When Nb3Au2 [I4/mmm, No. 139] is calculated with AM05, the density of states within about 0.2 eV of the Fermi level is 0.687 states/eV per atom. When CeCu2Si2 [I4/mmm, No. 139] (pressurized to 8 GPa) is calculated with r²SCAN, the density of states within about 0.2 eV of the Fermi level is 0.814 states/eV per atom. We ran r2SCAN+rVV10 on SrIr2Si2 [I4/mmm, No. 139] and found that its density of states within about 0.2 eV of the Fermi level is 0.244 states/eV per atom. We ran vdW-DF2 on Zn3As2 [R-3c, No. 167] and found that its density of states within about 0.2 eV of the Fermi level is 0.059 states/eV per atom. We ran LDA on TaTiNb4Ge4 [P4/m, No. 83] and found that its density of states within about 0.2 eV of the Fermi level is 0.562 states/eV per atom. When HfZrN2 [P-6m2, No. 187] is calculated with r2SCAN+SOC, the density of states within about 0.2 eV of the Fermi level is 0.259 states/eV per atom. We ran mBEEF on LaCdIn2Al4 [P4/mmm, No. 123] (under uniaxial strain of +3% in the [110] direction) and found that its density of states within about 0.2 eV of the Fermi level is 0.354 states/eV per atom, its energy relative to the unstrained cell is 2.515 meV/atom and its uniaxial stress, positive in tension is 1.153 GPa. We ran GGA-PBEsol on NiCo2 [Fd-3m, No. 227] and found that its density of states within about 0.2 eV of the Fermi level is 1.472 states/eV per atom, its spin polarisation near the Fermi level is -77.30 %, its shear modulus (Hill average) is 79.76 GPa, its Young's modulus (Hill average) is 212.0 GPa, its elastic constant C11 is 291.2 GPa and its elastic constant C12 is 164.5 GPa. When Ti5Ta [P-62m] (+1.2% uniaxial strain along [0001]) is calculated with r²SCAN, the density of states within about 0.2 eV of the Fermi level is 1.355 states/eV per atom, the energy relative to the unstrained cell is 1.479 meV/atom and the uniaxial stress, positive in tension is 2.045 GPa. When NbSe [P63/mmc, No. 194] is calculated with r²SCAN, the density of states within about 0.2 eV of the Fermi level is 0.743 states/eV per atom, the mean Fermi velocity is 4.941 10⁵ m/s, the shear modulus (Hill average) is 83.19 GPa, the Young's modulus (Hill average) is 211.9 GPa, the elastic constant C11 is 211.1 GPa and the elastic constant C12 is 107.4 GPa. We ran r2SCAN+D3(BJ) on TiPtTe4 [P2/m, No. 10] and found that its density of states within about 0.2 eV of the Fermi level is 0.516 states/eV per atom. We ran vdW-DF-cx on LuAuSi [P-6m2, No. 187] (under uniaxial strain of +0.75% in the [0001] direction) and found that its density of states within about 0.2 eV of the Fermi level is 0.278 states/eV per atom. When CaFeGe2 [Cmcm, No. 63] is calculated with GGA-PBEsol, the density of states within about 0.2 eV of the Fermi level is 0.819 states/eV per atom and the largest spin moment on one atom is 1.272 μB. We ran BLYP on Ta5Hf4Ni [P4/mmm, No. 123] and found that its density of states within about 0.2 eV of the Fermi level is 1.222 states/eV per atom. When Y2MnCu4As3 [P-4m2] is calculated with r²SCAN, the density of states within about 0.2 eV of the Fermi level is 0.373 states/eV per atom, the spin polarisation near the Fermi level is -36.23 % and the largest spin moment on one atom is 3.947 μB. When PdPtAgZn [I4/mmm, No. 139] is calculated with GGA-PBEsol, the density of states within about 0.2 eV of the Fermi level is 0.348 states/eV per atom, the shear modulus (Hill average) is 48.07 GPa, the Young's modulus (Hill average) is 132.2 GPa, the elastic constant C11 is 237.1 GPa, the elastic constant C12 is 119.6 GPa and the elastic constant C13 is 170.2 GPa. When BaZrN2 [R-3m] is calculated with LDA, the density of states within about 0.2 eV of the Fermi level is 0.185 states/eV per atom, the mean Fermi velocity is 3.036 10⁵ m/s, the shear modulus (Hill average) is 100.6 GPa, the Young's modulus (Hill average) is 249.2 GPa, the elastic constant C11 is 290.7 GPa and the elastic constant C12 is 82.79 GPa. We ran LDA on Ir4MgZnTi2 [I4/mmm, No. 139] and found that its density of states within about 0.2 eV of the Fermi level is 0.154 states/eV per atom. We ran r2SCAN+rVV10 on Ta2Nb3Pd [Cmmm] and found that its density of states within about 0.2 eV of the Fermi level is 0.875 states/eV per atom. When YScGa6 [P4/mmm, No. 123] is calculated with rSCAN, the density of states within about 0.2 eV of the Fermi level is 0.379 states/eV per atom. We ran GGA-PBEsol on InAl4N2As3 [R3m, No. 160] and found that its density of states within about 0.2 eV of the Fermi level is 0.097 states/eV per atom. When Au7Al [Fm-3m, No. 225] is calculated with GGA-PBEsol, the density of states within about 0.2 eV of the Fermi level is 0.301 states/eV per atom. When CoPt [P-3m1, No. 164] (biaxially strained by +0.5% in the (0001) plane) is calculated with LDA, the density of states within about 0.2 eV of the Fermi level is 0.746 states/eV per atom, the mean Fermi velocity is 4.711 10⁵ m/s, the spin polarisation near the Fermi level is -42.57 %, the largest spin moment on one atom is 1.828 μB and the orbital moment of the most magnetic element is 0.099 μB. As measured, CoPt (P4/mmm) has an ordered moment of 1.7 μB (for Co, on a powder). When Cr3GeP [Cmcm, No. 63] is calculated with r²SCAN, the density of states within about 0.2 eV of the Fermi level is 0.923 states/eV per atom. We ran vdW-DF-C09 on MoRh2Pt [Pmm2] (+2.25% uniaxial strain along [010]) and found that its density of states within about 0.2 eV of the Fermi level is 1.086 states/eV per atom, its mean Fermi velocity is 3.575 10⁵ m/s, its energy relative to the unstrained cell is 8.878 meV/atom and its uniaxial stress, positive in tension is 8.605 GPa. When MgLaCu2 [Fm-3m] is calculated with WC, the density of states within about 0.2 eV of the Fermi level is 0.801 states/eV per atom and the mean Fermi velocity is 4.030 10⁵ m/s. We ran r²SCAN on LaZn2GeC [Cmcm] (+0.8% biaxial strain in the (001) plane) and found that its density of states within about 0.2 eV of the Fermi level is 0.409 states/eV per atom, its energy relative to the unstrained cell is 1.136 meV/atom and its mean in-plane stress, positive in tension is 1.246 GPa. When NbW6Mo [P4/mmm] is calculated with optB86b-vdW, the density of states within about 0.2 eV of the Fermi level is 0.393 states/eV per atom. When Pt3Co3Ni4 [P3m1, No. 156] is calculated with LDA, the density of states within about 0.2 eV of the Fermi level is 1.465 states/eV per atom, the spin polarisation near the Fermi level is -68.66 % and the largest spin moment on one atom is 1.701 μB. We ran mTASK on MnOsSi2 [P21] (at 12 GPa) and found that its density of states within about 0.2 eV of the Fermi level is 0.199 states/eV per atom, its spin polarisation near the Fermi level is -71.87 % and its largest spin moment on one atom is 3.051 μB. We ran WC on TiRu2Ni [P4/mmm] (on the lattice of WRu2Ni) and found that its density of states within about 0.2 eV of the Fermi level is 1.028 states/eV per atom, its mean Fermi velocity is 3.786 10⁵ m/s and its largest spin moment on one atom is 0.000 μB. We ran rev-vdW-DF2 on AuGaSTe [R3m, No. 160] and found that its density of states within about 0.2 eV of the Fermi level is 0.273 states/eV per atom and its mean Fermi velocity is 3.961 10⁵ m/s.